Calculated properties

| crystal | space group | case | method | remark | result | experiment |
|---|---|---|---|---|---|---|
| orthorhombic Mg2 Mn1 Se3 | No. 44 | under an applied pressure of 4 GPa | DFT (LDA) | - | largest on-site spin moment 4.016 Bohr magnetons; MAE (positive for easy axis) -0.018 meV/atom; magneto-crystalline anisotropy energy (MAE) per volume (positive values favour an easy axis) -0.122 MJ/m³; atomic orbital magnetic moment (most magnetic element) 0.015 Bohr magnetons | - |
| hexagonal Bi1 P1 Sc2 | No. 194 | - | DFT-r2SCAN | - | unit-cell parameter a 3.926 Å; lattice parameter c 13.56 Å; theoretical density 6.051 g/cm^3; average nearest-neighbor distance 2.759 Å | - |
| Y3CoZn2 | P4/mmm | - | DFT (LDA) | doubtful | DOS within ~0.2 eV of EF 0.855 states/eV per atom | - |
| trigonal In2 O5 Zn2 | No. 164 | - | r²SCANh | - | calculated lowest direct band-gap energy E_dir 2.516 eV | - |
| Si | - | - | PET-MAD-S 1.6 (machine-learned potential) | - | relative total energy (P43212 phase taken as zero) -245.6 meV/atom | - |
| triclinic C14H12F12I2N2 | No. 2 | under an applied pressure of 6 GPa | HSE06+D3(BJ) | - | calculated lowest direct band-gap energy E_dir 5.101 eV | - |
| orthorhombic C4 Ge4 Si6 Sn1 Zr1 | No. 38 | - | DFT-r2SCAN | - | atomic volume 16.2 Å³ per atom | - |
| hexagonal S2 Sn1 Zn1 | No. 186 | - | GW (G₀W₀@r²SCAN) | - | calculated band-gap energy 1.80 eV | - |
| C6H6BrN | P21/m | at 3 GPa | r²SCAN+rVV10 | doubtful | effective mass of electrons 2.70 m₀ | - |
| chalcopyrite CuAlSe2 | I-42d | +0.5% uniaxial strain along [001] | SevenNet-l3i5 (machine-learned potential) | - | atomic volume 22.2 Å³ per atom | unstrained CuAlSe2 (I-42d): volume 21.54 Å³/atom (diffraction) |
| Sc2TiO5 | Cmcm | - | MACE-MPA-0 (machine-learned potential) | - | heat of formation -3.53 eV/atom | - |
| LuTaN2O | P21/c | - | MVS | - | calculated band-gap energy 2.65 eV | - |